La2ZrS5 (Pnma): calculated and measured properties

Volume
- calculated, optB88-vdW: 22.04 Å³/atom
- calculated, DFT-PBEsol: 21.1 Å³/atom
- calculated, PBE+D3: 21.27 Å³/atom
- calculated, rev-vdW-DF2: 21.65 Å³/atom
- calculated, BEEF-vdW: 22.39 Å³/atom
- calculated, DFT-PBE: 22.16 Å³/atom
- calculated, vdW-DF2: 24.03 Å³/atom
- calculated, B3LYP: 23.23 Å³/atom
- calculated, r²SCAN+rVV10: 21.87 Å³/atom
- calculated, DFT-r2SCAN: 22.19 Å³/atom
- calculated, PBE0: 21.92 Å³/atom
- calculated, DFT (LDA): 20.63 Å³/atom
- calculated, DFT-HSE06: 21.92 Å³/atom
- calculated, LAK: 23.16 Å³/atom
- experiment: 21.71 Å³/atom (100 K, diffraction)

Density
- calculated, DFT-r2SCAN: 4.95 g/cm³
- calculated, r²SCAN+rVV10: 5.02 g/cm³
- experiment: 5.05 g/cm³
- experiment: 5.065 g/cm³ (X-ray)